r2SCAN+SOC predicts that the (100) face of LaAu<sub>2</sub>ZnGa (space group I-4m2) (8.6 Å thick film) has a surface energy per unit area of 1.12 J/m².
r2SCAN predicts that a neutral Te monovacancy (site 1 of 5) in Cd<sub>2</sub>Hg<sub>4</sub>STe<sub>5</sub> (space group P3m1) (supercell size: 36 atoms, reference: pure elements) (remark: doubtful: the cell, or its vacuum, may be too small for this result) has a defect formation enthalpy ΔH<sub>f</sub> of 1.32 eV.
HSE06+D3(BJ) predicts that a neutral Se monovacancy (site 3 of 4) in In<sub>2</sub>GaSe<sub>2</sub>S (space group P3m1) (supercell size: 36 atoms, reference: pure elements) (remark: doubtful: it includes the strain energy of another functional's geometry) has a defect formation enthalpy ΔH<sub>f</sub> of 3.49 eV.
r2SCAN+rVV10 predicts that Ru<sub>2</sub>Co<sub>3</sub> (space group C2/m) (remark: doubtful: it includes the strain energy of another functional's geometry) has a heat of formation of 0.20 eV/atom.
HSE06 gives a W-on-Ir substitution (site 1 of 2) in TaIr (space group Pmma) (16.7% W substitution) a DOS within ~0.4 eV of E<sub>F</sub> of 0.536 states/eV per atom.
HSE06 gives Zr<sub>3</sub>Ti<sub>3</sub>NiSb<sub>2</sub> (space group P31m) a DOS within ~0.4 eV of E<sub>F</sub> of 0.616 states/eV per atom.
HSE06 gives CeU<sub>3</sub>B<sub>3</sub>C<sub>5</sub> (space group Pmm2) (remark: doubtful: it includes the strain energy of another functional's geometry) a mixing energy relative to U<sub>4</sub>B<sub>3</sub>C<sub>5</sub> and Ce<sub>4</sub>B<sub>3</sub>C<sub>5</sub> in the Pmm2 structure of 0.031 meV/atom.
PBEsol predicts that ordered ZnSiAs<sub>1.5</sub>Sb<sub>0.5</sub> (space group C2) has a theoretical widest gap in the density of states around E<sub>F</sub> of 0.589 eV and a theoretical energy of the lowest unoccupied state relative to the highest occupied state of 0.589 eV.
PBEsol gives a Ni-on-Cu substitution in PtAgCu<sub>2</sub> (space group I4/mmm) (1 in every 16 substituted) a DOS within ~0.4 eV of E<sub>F</sub> of 0.421 states/eV per atom.
r2SCAN gives a neutral Te monovacancy in Cd<sub>4</sub>Hg<sub>2</sub>Se<sub>5</sub>Te (space group P3m1) (48-atom supercell) a theoretical widest gap in the density of states around E<sub>F</sub> of 0.424 eV and a theoretical energy of the lowest unoccupied state relative to the highest occupied state of 0.424 eV.
PBEsol gives a neutral Cu interstitial in SrCuCrS<sub>3</sub> (space group P2<sub>1</sub>/m) (24-atom supercell) (remark: doubtful: the moment doesn't fit the electron count, so bands are partly filled on this k-mesh) a total spin moment per cell of 11.22 μ_B and a maximum spin magnetic moment on a single atom of 2.628 μ_B.
r2SCAN+rVV10 gives the (11-20) surface of VCo2NiSi5 (space group P3m1) (3.8 Å film) a DOS within ~0.2 eV of E<sub>F</sub> of 0.614 states/eV per atom.
MS-PBEl predicts that a neutral C interstitial in Nb<sub>4</sub>Cr<sub>4</sub>CN<sub>3</sub> (space group Amm2) (24-atom supercell) has a DOS within ~0.4 eV of E<sub>F</sub> of 0.377 states/eV per atom.
r2SCAN+SOC predicts that Cd substituting for Au (site 1 of 3) in Ba4SrAu5 (space group P4/mmm) (20% Cd) has a DOS within ~0.4 eV of E<sub>F</sub> of 0.718 states/eV per atom.
r2SCAN predicts that the (11-20) face of WC-type RuB (5.7 Å thick film) has a surface energy per unit area of 3.16 J/m².
r2SCAN gives an In-on-Mo substitution in MoAl<sub>5</sub> (space group R-3c) (1 in every 8 substituted) a unit-cell edge length a of 4.912 Å, a unit-cell edge length c of 26.61 Å, an average bond length at the dopant site (12 nearest neighbors) of 2.894 Å and a change in cell volume per atom of 1.888 %.
r2SCAN predicts that a Sn-on-As substitution (next to 3 Ga and 1 In) in ordered In<sub>0.25</sub>Ga<sub>0.75</sub>As<sub>0.5</sub>Sb<sub>0.5</sub> (space group Cm) (25% Sn substitution) has a unit-cell edge length a of 14.29 Å, a cell parameter along the b axis of 4.302 Å, a unit-cell edge length c of 7.380 Å, an average bond length at the dopant site (4 nearest neighbors) of 2.662 Å and a change in cell volume per atom of 2.740 %.
r2SCAN predicts that the (11-20) face of Ru<sub>2</sub>Co<sub>3</sub>Ni<sub>2</sub> (space group R3m) (5.1 Å thick film) has a work function of 4.37 eV.
r2SCAN predicts that the (110) face of Ta<sub>4</sub>WCr (space group P4/mmm) (4.5 Å thick film) has a theoretical bandgap of 0.00 eV.
HISS predicts that a (001) slab of FeAs (≈9 Å thick, As → Bi substitution at the outermost As sites) has a DOS within ~0.2 eV of E<sub>F</sub> of 0.159 states/eV per atom, a DOS spin polarization near E<sub>F</sub> of 52.18 % and a maximum spin magnetic moment on a single atom of 2.980 μ_B.
MACE-MPA-0 (machine-learned potential) predicts that ordered Al<sub>0.25</sub>In<sub>0.25</sub>Ga<sub>0.5</sub>P<sub>0.25</sub>Sb<sub>0.75</sub> (space group Pm) has a cell volume per atom of 28.9 A^3/atom.
r2SCAN+rVV10 gives the (001) surface of FeZn2 (space group Cmcm) (6.3 Å film) (remark: doubtful: it includes the strain energy of another functional's geometry) a surface energy per unit area of 1.62 J/m².
PET-OMAD-S+D3(BJ) (machine-learned potential) predicts that a 2D slab of Cu<sub>2</sub>SnBr<sub>6</sub> (space group R-3) (1 layer thick) has a cleavage energy of 0.40 J/m².
HSE06 gives Pd<sub>5</sub>S (space group P-1) a cell volume per atom of 14.8 A^3/atom.
PBEsol gives a neutral Co-on-Nb antisite defect (next to 12 Co, 3 Nb and 1 Ta) in ordered Ta<sub>0.25</sub>Nb<sub>0.75</sub>Co<sub>2</sub> (space group P3m1) (supercell size: 36 atoms, reference: pure elements) a defect formation enthalpy ΔH<sub>f</sub> of 0.54 eV.
r2SCAN+rVV10 gives the (100) face of VFePtPd (space group I-4m2) (3.8 Å thick film) a DOS within ~0.2 eV of E<sub>F</sub> of 0.824 states/eV per atom, a DOS spin polarization near E<sub>F</sub> of -3.38 % and a maximum spin magnetic moment on a single atom of 3.330 μ_B.
HSE06 gives the (100) face of Ag<sub>5</sub>F<sub>3</sub>Br<sub>2</sub> (space group C2/m) (20.6 Å thick film) a conduction band minimum below the vacuum level of 5.18 eV.
HSE06 gives the (11-20) face of SrPtAl<sub>2</sub> (space group R-3m) (10.8 Å thick film) a theoretical bandgap of 0.00 eV.
HSE06 gives a C-on-O substitution (next to 4 Gd) in Gd<sub>2</sub>Sn<sub>2</sub>O<sub>7</sub> (space group Fd-3m) (1 in every 28 substituted) (remark: doubtful) a theoretical widest gap in the density of states around E<sub>F</sub> of 1.379 eV. Measurements on undoped Gd2Sn2O7 (Fd-3m) find a band gap of 4.9 eV (experimental value quoted from Pei et al.).
r2SCAN+D3(BJ) gives a 2D slab of ScClI<sub>2</sub> (space group C2/m) (N = 2 layers) a conduction band minimum below the vacuum level of 4.10 eV.
MACE-MPA-0 (machine-learned potential) gives Ru<sub>4</sub>CoAl<sub>5</sub> (space group P4/mmm) (remark: without LO-TO splitting) a top zone-centre optical mode of 331 cm-1.
PET-OMat-S (machine-learned potential) gives Sc2CoSiGe (space group C2/m) (remark: without LO-TO splitting) a top zone-centre optical mode of 401 cm-1.